r2SCAN+U gives Li$_{4}$Ni$_{3}$F$_{12}$ [P$\bar{1}$] a formation energy from the elements of -2.50 eV per atom.

r2SCAN+rVV10 predicts that MnNb$_{2}$TeS$_{3}$ [Cc] has a formation energy from the elements of -1.07 eV per atom.

PBE gives B$_{2}$Co$_{2}$Er [C2/c, no. 15] (remark: 4f moments left out) a magnetization M of 0.00 Bohr magnetons per atom.

r2SCAN gives BN [P6$_{3}$/mmc] a formation energy from the elements of -1.38 eV per atom. Experiment gives it a formation enthalpy of -59.97 kcal/mol, or -1.3 eV/atom (hexagonal, 298 K, fluorine combustion calorimetry).

r2SCAN predicts that RbEuO$_{2}$ [R$\bar{3}$m] (remark: the magnetic order is undecided) has a maximum atomic magnetic moment μ$_{max}$ of 6.01 Bohr magnetons, a magnetization of 0.97 T and a min(E$_{non}$-FM) − E$_{FM}$ of 0.0 meV per magnetic atom.

r2SCAN gives Co [P6$_{3}$/mmc] a ρ of 9.15 g/cm³, a signed distance to the hull of all other phases (positive above) of 28 meV per atom, a crystal binding energy relative to isolated atoms of 4.70 eV per atom and an electronic DOS g(E$_{F}$) of 0.78 per eV per atom. In the lab, Co (hcp, P63/mmc) shows a cohesive energy of 4.39 eV per atom. In the lab, Co (ε, hexagonal, P63/mmc) shows a density of 8.85 g/cm³.

PBE gives CrFe$_{2}$B$_{2}$ [P4/mbm] a maximum atomic magnetic moment μ$_{max}$ of 1.47 Bohr magnetons, a magnetization of 1.02 T, a magnitude of the spin polarization at the Fermi level of 7 % and a min(E$_{non}$-FM) − E$_{FM}$ of 3 meV per magnetic atom.

PBE gives LiLaSn$_{2}$ [Cmcm] a formation energy from the elements of -0.64 eV per atom.

r2SCAN gives LiNiZn$_{2}$ [Fm$\bar{3}$m] a magnetization M of 0.00 Bohr magnetons per atom.

r2SCAN gives PaRu2Ga [Fm-3m] a computed E$_{g}$ of 0.00 eV.

r2SCAN gives Na$_{3}$AlP$_{2}$ [Ibam] a formation energy from the elements of -0.66 eV per atom.

PBE gives quaternary Heusler FeCoRuSi a maximum atomic magnetic moment μ$_{max}$ of 2.88 Bohr magnetons, a magnetization of 1.13 T, a magnitude of the spin polarization at the Fermi level of 26 % and a min(E$_{non}$-FM) − E$_{FM}$ of 48 meV per magnetic atom. Experiment gives it a saturation moment per atom of 1.2 μB (5 K, isothermal magnetisation).

PBEsol predicts that Li2YScO4 [P2/c] has a magnetization M of 0.00 Bohr magnetons per atom.

HSE06 gives Sc2O2S [P63/mmc] a computed minimum vertical gap between the valence and conduction bands of 3.76 eV and a ρ of 3.80 g/cm³.

r2SCAN predicts that NaCuFe$_{4}$O$_{8}$ [R3m] has a computed minimum vertical gap between the valence and conduction bands of 1.21 eV.

r2SCAN gives Li$_{7}$O$_{2}$N [P6$_{3}$/mmc] a formation energy from the elements of -1.34 eV per atom.

r2SCAN with spin-orbit coupling gives cinnabar HgTe [P3121] a r2SCAN spin splitting at the valence band maximum of 48 meV, a valence-band-edge Rashba constant calculated with r²SCAN of 0.60 eV Å, a fraction of the valence-band-edge spin texture along a single axis (r2SCAN) of 42 %, an overall single-axis fraction of the VBM spin texture (r2SCAN) of 42 % and a r2SCAN spin splitting at the conduction band minimum of 3 meV.

r2SCAN+rVV10 predicts that BaBeSi$_{2}$Te$_{6}$ [I4/mcm] has a magnetization M of 0.00 Bohr magnetons per atom.

r2SCAN predicts that BaMgSi [Pnma] has a computed minimum vertical gap between the valence and conduction bands of 0.28 eV.

r2SCAN+rVV10 predicts that AlMoCl$_{6}$ [P2/c] has a magnetization M of 0.00 Bohr magnetons per atom.

r2SCAN predicts that Lu$_{3}$AlN [Pm$\bar{3}$m] has a modulus of rigidity of 83.3 GPa and a Young's modulus of 198 GPa.

PBE gives Th$_{2}$SnO$_{2}$ [I4/mmm] a V/N of 20.9 Å3/atom.

r2SCAN+rVV10 gives B20 OsSi a modulus of rigidity of 90 GPa and a Young's modulus of 239 GPa.

HSE06 predicts that InVMoO$_{7}$ [R3m] has a computed E$_{g}$ of 4.66 eV.

HSE06 predicts that Cs4BiMgCl3 [P4/nmm] has a computed E$_{g}$ of 1.15 eV.

r2SCAN+rVV10 gives CaBr2 [I41/amd] a V/N of 33.9 Å3/atom. When CaBr2 (Pnnm) is measured, the volume is 32.74 Å³/atom (diffraction).

HSE06, on r2SCAN+rVV10's cells gives InSb-I a HSE06 bandgap pressure coefficient dE_g/dP of 146.3 meV per GPa.

HSE06 gives Rb$_{2}$HfO$_{2}$F$_{2}$ [I4/mmm] a V/N of 17.6 Å3/atom.

r2SCAN predicts that Rb$_{2}$Ag$_{2}$Ni(CN)$_{4}$ [C2/m] has a ρ of 3.70 g/cm³, a signed distance to the hull of all other phases (positive above) of 245 meV per atom and a crystal binding energy relative to isolated atoms of 4.71 eV per atom.

r2SCAN+U predicts that KCrV$_{2}$O$_{7}$ [P2/c] (remark: the magnetic order is undecided) has a maximum atomic magnetic moment μ$_{max}$ of 2.38 Bohr magnetons, a magnetization of 0.26 T and a min(E$_{non}$-FM) − E$_{FM}$ of 0.0 meV per magnetic atom.

PBE gives Fe$_{2}$Be [I4/mcm] a magnetization M of 1.35 Bohr magnetons per atom.

HSE06 predicts that AuGaO$_{2}$ [P6$_{3}$/mmc] has a computed E$_{g}$ of 1.08 eV.